Simulation summary

Formula, Space group, Theory, Volume [Å³/atom], experimental value
rock-salt SrS, Fm-3m, MACE-MPA-0 (machine-learned potential), 28, volume = 27.14 Å³/atom (diffraction)
cubic CuZnBi, F-43m, r²SCAN, 20, -
orthorhombic Ba4La4Sb3As, Amm2, PET-OMat-S (machine-learned potential), 38, -
Co4NiIn5, P4/mmm, GGA-PBEsol, 15, -
monoclinic CdPSe2S, C2/m, PET-OMat-S+D3(BJ) (machine-learned potential), 24, -
Ba3Sr3Mg3ZnHg2N3, Pmmm, GGA-PBEsol, 25, -
tetragonal TmAu2, I4/mmm, SevenNet-l3i5 (machine-learned potential), 21, volume = 19.69 Å³/atom (diffraction)
B2Al3In3Sb4As4, C2, PET-OMat-S (machine-learned potential), 26, -
orthorhombic Pt4NiCo5, Cmmm, HSE, 14, -
orthorhombic SrInP, Pnma, r²SCAN, 28, -
monoclinic RuCoNi, C2/m, r²SCAN, 12, -
orthorhombic Hf2VMo3Si3, Amm2, MACE-MPA-0 (machine-learned potential), 16, -
WC-type niobium nitride, -, SevenNet-0 (machine-learned potential), 11, volume = 10.44 Å³/atom (diffraction)
triclinic Ir3Sn4, P-1, r²SCAN, 20, -
cubic Sc2Pt2Se7, Fd-3m, r²SCAN, 22, -
Mo2S2SeTe, Pm, r2SCAN+D3(BJ), 21, -